compound; space group; system; expt.; functional; result
Cs₂TlBr₅; Pnma, #62; (101) surface, top layer CsTlBr, then Br; -; r2SCAN+rVV10; surface formation energy 0.22 J/m^2
sulvanite copper niobium selenide; P4̄3m, #215; -; smallest direct gap 2.45 eV (powder, optical absorption); r2SCAN meta-GGA; calculated direct band gap 1.98 eV
sulvanite-type copper tantalum sulfide; -; point defect F(S); -; r2SCAN with HSE06 band edges; "(0/+1) charge transition level above the VBM 2.00 eV; (0/+1) charge transition level below the CBM 0.92 eV; (-1/0) charge transition level above the VBM 2.54 eV; (-1/0) charge transition level below the CBM 0.38 eV"
CsNa₂BO₃; Pmmn, #59; (010) surface, top layer Na, then CsBO₃, from the bulk band edges; -; HSE06 hybrid DFT; electron affinity -2.12 eV